Computed values

## Ag3In2Sn (space group P4/mmm)
DFT-LDA results
mean density of states in a window of roughly ±0.4 eV centred on EF: 0.367 states/eV per atom

## NbTa2HfC4 (space group #12), Hf_Ta[0], 32 atoms per supercell, pure elements as reference
BLYP results
remark: doubtful: it includes the strain energy of another functional's geometry
E_f: -0.6 eV

## InSc2YN4 (space group #119)
GGA-PBEsol results
lowest q = 0 optical phonon frequency ν_opt (minus sign if imaginary): 140.4 1/cm

## IrRu2 (space group #164)
GGA-PBEsol results
atomic volume: 14 Å^3/atom

## HfSi (space group P63/mmc), (10-10) surface, 13.0 Å film
GGA-PBE results
mean nearest-neighbor separation: 2.684 Å
extent of the slab's atomic coordinates along the surface normal: 11.62 Å
minimum interatomic distance: 2.660 Å

## CoFe2Mn (space group #10), Ni_Fe, with 25% nickel
GGA-PBE results
mean density of states in a window of roughly ±0.4 eV centred on EF: 1.204 states/eV per atom
spin polarisation of the electronic states near the Fermi level: -7.24 %
cell spin magnetic moment: 16.86 μB
maximum local spin moment: 2.635 μB

## ZnTa2O6 (space group C2)
GGA-PBE results
atomic volume: 13 Å^3/atom
lab value: ZnTa2O6 (Pbcn): volume 11.32 Å³/atom (diffraction)

## GaIn3PSb3 (space group #38)
GGA-PBEsol results
density: 5.471 g/cm^3
mean nearest-neighbor separation: 2.654 Å
a-axis lattice constant: 4.411 Å
b-axis length: 8.894 Å
lattice parameter c: 12.54 Å
mean separation ⟨d⟩ between gallium and its 4 closest neighbors: 2.631 Å

## Zr2SSe3 (space group Cm), sheet, 2 layers
PBE0@PBE results
calculated bandgap: 2.1 eV

## VNbN2 (space group #156)
MACE-MPA-0 (machine-learned potential) results
remark: doubtful: it relaxed to a cell whose proportions differ from the given one's by over 8%
bulk modulus: 177 GPa

## hexagonal diamond Si(0001) slab, H-capped slab of thickness 6.3 Å
HSE06@PBE results
CBM depth below vacuum: 3.3 eV

## SnFe3 (space group #225), In_Sn, 1 of 8 replaced
DFT-LDA results
mean density of states in a window of roughly ±0.4 eV centred on EF: 0.942 states/eV per atom
spin polarisation of the electronic states near the Fermi level: -32.64 %
cell spin magnetic moment: 47.48 μB
maximum local spin moment: 2.481 μB

## Mo3W(110) slab (space group #123), d_slab = 6.7 Å
GGA-PBEsol results
mean nearest-neighbor separation: 2.652 Å
extent of the slab's atomic coordinates along the surface normal: 4.306 Å
minimum interatomic distance: 2.636 Å

## MnCoBaGe2(010) slab (space group #43), d_slab = 10.6 Å
GGA-PBE results
remark: doubtful
work function Φ: 3.5 eV

## Ta7NbC8 (space group C2/m), neutral Ta vacancy (site 1 of 4), 32-atom cell
GGA-PBEsol results
mean density of states in a window of roughly ±0.4 eV centred on EF: 0.302 states/eV per atom

## GeSnO4 (space group #65)
HSE06@PBE results
calculated bandgap: 2.8 eV